HfRb2IBr5 in I4mm, tetragonal / DFT (LDA) / computed smallest direct gap 2.554 eV
Zn2Li2AsP in Cm, monoclinic, under uniaxial strain of -1.2% in the [100] direction / DFT-r2SCAN / longest distance from Zn to its first shell of neighbours 3.048 Å / mean transverse strain 0.221 %
Ca2MgVO4 in Cmmm / HISS (remark: not the ground state) / volume 11.8 Å³/atom
ordered CdS0.2Te0.8 in R3m, rhombohedral / DFT-PBEsol (remark: without LO-TO splitting) / highest zone-center phonon 265 cm-1
CsLiSO4 (cesium lithium sulfate) in F-43m, cubic / DFT-r2SCAN / formation energy -2.10 eV/atom
γ-InSe in R3m, -3% uniaxial strain along [1-100] / rVV10 (remark: without LO-TO splitting) / highest zone-center phonon 215 cm-1 [lab value: unstrained InSe (gamma (layered), R3m): highest zone-centre phonon = 227 cm⁻¹ (Raman)]
ordered Si0.25Ge0.75O2 in P-4, tetragonal / DFT-r2SCAN / static dielectric constant 4.6
Zn2Cd2CaTe5 in R3m, rhombohedral / DFT-PBEsol (remark: without LO-TO splitting) / highest zone-center phonon 230 cm-1
Mg5SSe4 in R3m / DFT-HSE06 / computed band gap 3.63 eV
In2Te5 (diindium pentatelluride) in I4/m, tetragonal, -1.5% (001) biaxial strain / mBJ / computed band gap 1.36 eV
AuNiCo4 in P4/mmm, tetragonal / r²SCAN-L / formation energy 0.14 eV/atom
LaFCl2 in R3m, rhombohedral / HSE06+D3(BJ) / highest zone-centre vibration of the computed cell 374.8 cm⁻¹